compound & symmetry & case & functional & result & experiment \\
\hline
AgTlTe & Pnma & - & r2SCAN meta-GGA & length of lattice vector a 8.795 Å; b-axis lattice constant 4.914 Å; c 7.914 Å & a = 8.775, b = 4.867, c = 7.763 Å (diffraction, on the paper's own axes) \\
rhombohedral BaSrTi₂O₆ & #160 & F_O defect (5-fold site), 1/18 substitution & DFT (PBEsol) & length of lattice vector a 5.598 Å; c 13.70 Å; mean distance between the dopant and its 2 nearest neighbours 2.175 Å; relative change in mean atomic volume 0.227 % & - \\
rhombohedral AgLi₅AlSn & #160 & - & DFT (PBEsol) & length of lattice vector a 4.549 Å; c 22.25 Å & - \\
1T-TaS₂ & - & - & r2SCAN+D3(BJ) & length of lattice vector a 3.364 Å; c 5.922 Å & a = 3.36, c = 5.9 Å (octahedral coordination) \\
Zn2GeSiN4 & Pc & - & DFT (PBE) & length of lattice vector a 5.159 Å; b-axis lattice constant 6.403 Å; c 5.388 Å; theoretical density 5.364 g/cm3; average nearest-neighbor distance 1.860 Å; conventional-cell β 90.01 deg & - \\
Ga3P2As & I-4m2 & - & DFT (PBEsol) & length of lattice vector a 3.899 Å; c 16.50 Å; theoretical density 4.581 g/cm3; average nearest-neighbor distance 2.376 Å; min. internuclear distance 2.366 Å & - \\
monoclinic SrGa₂Al₂ & #12 & La_Sr defect, dopant: La, 25% & DFT (PBEsol) & length of lattice vector a 11.68 Å; b-axis lattice constant 4.400 Å; c 8.818 Å; mean distance between the dopant and its 16 nearest neighbours 3.410 Å; relative change in mean atomic volume -1.092 % & - \\
hexagonal Ti₃Al & #194 & - & DFT (PBEsol) & length of lattice vector a 5.694 Å; c 4.599 Å & a = 5.782, c = 4.629 Å (α2, D0_19) \\